Q: What does OFR2 give for sinoite (disilicon dinitride oxide) ((100) biaxial strain, ε_∥ = +1.6%, ε_⊥ = 0)?
A: The theoretical minimum direct band gap is 4.723 eV.

Task: estimate the r²SCAN result for InGaN2 (I-42d) (+1% biaxial strain in the (001) plane).
Answer: theoretical minimum direct band gap 0.680 eV
In the lab, In0.5Ga0.5N (alloy, wurtzite, P63mc) shows a band gap of 1.75 eV (film, 295 K, optical absorption).

Q: What does r²SCAN give for Ge2Sn4Se5Te (P3m1) (-1.5% biaxial strain in the (11-20) plane)?
A: The theoretical minimum direct band gap is 0.312 eV.

Q: What does B3PW91 give for chalcopyrite MgSiAs2 (I-42d)?
A: The theoretical minimum direct band gap is 2.284 eV.
Experiment gives MgSiAs2 (I-42d) a band gap of 1.83 eV.

Q: What does rVV10 give for CuC₂NH₂Br (P1̄) (-2.4% isotropic strain within the (010) plane)?
A: The theoretical minimum direct band gap is 1.145 eV.

Task: estimate the HSE06 result for Rb₄GaI₅ (I4).
Answer: theoretical minimum direct band gap 4.081 eV and direction-averaged hole mass m_h (harmonic mean) 1.788 m_0

Task: estimate the LDA result for Cd₂BN₂Cl (C2/c).
Answer: theoretical minimum direct band gap 1.905 eV

Task: estimate the HSE06 result for MgZn₅O₆ (P3̄m1) (uniaxial strain ε = -0.5% along [0001]).
Answer: theoretical minimum direct band gap 3.166 eV